Simulation summary

Within r2SCAN+U, MnNa₆Ni₃O₁₂Sb₂ in P2, monoclinic is found to have a ρ of 5.04 g/cm^3 and an energy above the convex hull of competing phases of 4 meV atom⁻¹. Cu₃Mg₂Y₃ in P6₃/mcm, hexagonal was studied in DFT-r2SCAN, where its E_form equals -0.19 eV/atom. Within Boltzmann equation in r2SCAN, AlCu₂InSe₄ in I4̄, tetragonal is found to have a relative coherence contribution to the lattice thermal conductivity at room temperature (BTE, r2SCAN) of 2.14 %, a κph anisotropy ratio (max/min, 300 K, r2SCAN-BTE) of 1.04, a κ_lat along the lowest-conductivity axis (T = 300 K, BTE, r²SCAN) of 5.07 W m⁻¹ K⁻¹, a r2SCAN Boltzmann-equation mean phonon linewidth relative to frequency at room temperature of 2.41 % and a mean κ_lat at room temperature obtained by solving the phonon Boltzmann equation with r2SCAN force constants of 5.14 W m⁻¹ K⁻¹. A (101) slab of AgAsIn₂S₂ in Cc, monoclinic was studied in DFT-r2SCAN, where its surface energy per unit area equals 0.43 J/m². Within DFT-r2SCAN, P₄S₃Y₈ in C2/m, monoclinic is found to have an elastic shear modulus of 56 GPa and an elastic modulus (E) of 139 GPa. Within DFT-r2SCAN, Cu₂MgSe₄Si in I4̄2m, tetragonal is found to have an E_form of -0.64 eV/atom. silver gallium ditelluride in I4̄2d, tetragonal was studied in AMSET without the carriers' screening of phonons (r2SCAN's bands fitted to HSE06's, with spin-orbit coupling), where its μp at room temperature from AMSET equals 201 cm²/(V s), its maximum p-type power factor at room temperature from AMSET equals 10.3 μW/(cm K²), its AMSET-predicted Seebeck coefficient α at nh = 10¹⁹ cm⁻³ and T = 300 K equals 204 μV K⁻¹, its dimensionless figure of merit at room temperature, optimized over hole concentration, for an assumed phonon thermal conductivity equals 0.19, its AMSET hole mobility along the second-best axis at room temperature equals 149 cm²/(V s) and its intrinsic hole–polar-phonon scattering rate at room temperature equals 22.4 per ps. Measurements on it find a hole mobility of 87 cm²/(V s) (1.1e+16 carriers per cm³, 295 K, Hall mobility). Within DFT-HSE06, Li₂O₁₁Ta₄ in R3̄c, rhombohedral (remark: without LO-TO splitting) is found to have a highest optical phonon frequency at Γ of 907 cm^-1.